Calculated properties

1. cubic YPo [Fm-3m]: r²SCAN (remark: without LO-TO splitting) highest zone-center phonon 147 cm⁻¹
2. orthorhombic RuMoNb6 [Pmmm]: MACE-MPA-0 (machine-learned potential) (remark: without LO-TO splitting) highest zone-center phonon 238 cm⁻¹
3. rhombohedral FeRu2LaO6 [R3]: PET-OMat-S (machine-learned potential) (remark: without LO-TO splitting) highest zone-center phonon 563 cm⁻¹
4. monoclinic AlNiPt2Co2 [C2/m]: PET-OMat-S (machine-learned potential) (remark: without LO-TO splitting) highest zone-center phonon 338 cm⁻¹
5. PbHg3STe3 [Pmm2]: PBEsol (remark: without LO-TO splitting) highest zone-center phonon 214 cm⁻¹
6. TiNi2Zn [P4/mmm]: PBEsol (remark: without LO-TO splitting) highest zone-center phonon 298 cm⁻¹
7. tetragonal Ga5CoU [P4/mmm]: PET-OMat-S (machine-learned potential) (remark: without LO-TO splitting) highest zone-center phonon 245 cm⁻¹
8. C3H5ClN2Se [P21/c]: rVV10 (remark: without LO-TO splitting) highest zone-center phonon 3212 cm⁻¹
9. tetragonal BiScCd [P4/nmm]: vdW-DF2 (remark: without LO-TO splitting) highest zone-center phonon 184 cm⁻¹
10. tetragonal Ni4Fe3Si [I4/mmm]: PBEsol (remark: without LO-TO splitting) highest zone-center phonon 335 cm⁻¹
11. hexagonal SnIn2Ni6Sb [P-6m2]: PET-OMat-S (machine-learned potential) (remark: without LO-TO splitting) highest zone-center phonon 282 cm⁻¹
12. rhombohedral Mo4Nb2V [R3m]: PET-OMAD-S (machine-learned potential) (remark: without LO-TO splitting) highest zone-center phonon 257 cm⁻¹
13. tetragonal Pt2CoMo [P4/mmm]: EAM (force field) (remark: without LO-TO splitting) highest zone-center phonon 223 cm⁻¹
14. tetragonal Hf5Sb4 [I4/m]: MACE-MPA-0 (machine-learned potential) (remark: without LO-TO splitting) highest zone-center phonon 125 cm⁻¹
15. orthorhombic Al2PtPdLu4 [Pmm2]: PET-OMat-S (machine-learned potential) (remark: without LO-TO splitting) highest zone-center phonon 290 cm⁻¹
16. cubic uranium dialuminide [Fd-3m]: MACE-MPA-0 (machine-learned potential) (remark: without LO-TO splitting) highest zone-center phonon 390 cm⁻¹
17. rhombohedral Al2CoTi2 [R3m]: EAM (force field) (remark: without LO-TO splitting) highest zone-center phonon 287 cm⁻¹
18. monoclinic Hg2PtPd2O8 [C2/m]: MACE-MPA-0 (machine-learned potential) (remark: without LO-TO splitting) highest zone-center phonon 539 cm⁻¹
19. tetragonal CdPb2S3 [I4/mmm]: PBEsol (remark: without LO-TO splitting) highest zone-center phonon 265 cm⁻¹
20. SiO2 [I41/amd], -1% uniaxial strain along [100]: r²SCAN (remark: without LO-TO splitting) highest zone-center phonon 1261 cm⁻¹; vs experiment: unstrained SiO2 (rutile (stishovite), P42/mnm): highest zone-centre phonon 967 cm⁻¹ (Raman scattering)
21. rhombohedral Zn6CdSe7 [R3m]: PBEsol (remark: without LO-TO splitting) highest zone-center phonon 241 cm⁻¹
22. monoclinic Al5Cu3NiPt [Cm]: PET-OMat-S (machine-learned potential) (remark: without LO-TO splitting) highest zone-center phonon 389 cm⁻¹
23. tetragonal RuCu8 [I4/mmm]: PBEsol (remark: without LO-TO splitting) highest zone-center phonon 239 cm⁻¹
24. Pd8Ag [I4/mmm]: PET-OMat-S (machine-learned potential) (remark: without LO-TO splitting) highest zone-center phonon 184 cm⁻¹
25. rhombohedral ordered Hg0.5Zn0.5S0.25Te0.75 [R3m]: Stillinger-Weber (force field) (remark: without LO-TO splitting) highest zone-center phonon 388 cm⁻¹
26. tetragonal Ga5RhU [P4/mmm], uniaxial [100] strain of +2.4%: PBEsol (remark: without LO-TO splitting) highest zone-center phonon 259 cm⁻¹
27. monoclinic C6H4BCl3N2Se [C2/m]: PET-OMAD-S+D3(BJ) (machine-learned potential) (remark: without LO-TO splitting) highest zone-center phonon 3146 cm⁻¹
28. orthorhombic Ru2ErGeC [Cmcm]: PET-OMat-S (machine-learned potential) (remark: without LO-TO splitting) highest zone-center phonon 926 cm⁻¹
29. rhombohedral InYSe3 [R3m]: PET-OMAD-S+D3(BJ) (machine-learned potential) (remark: without LO-TO splitting) highest zone-center phonon 249 cm⁻¹
30. tetragonal AlZn7Ba2 [P-4m2]: PET-OMat-S (machine-learned potential) (remark: without LO-TO splitting) highest zone-center phonon 217 cm⁻¹
31. tetragonal ordered Hf0.5Zr0.5O2 [P-4m2], under biaxial strain of +2.4% in the (001) plane, other dimensions fixed: PBEsol (remark: without LO-TO splitting) highest zone-center phonon 625 cm⁻¹
32. Nb8Mo [I4/mmm]: PBEsol (remark: without LO-TO splitting) highest zone-center phonon 205 cm⁻¹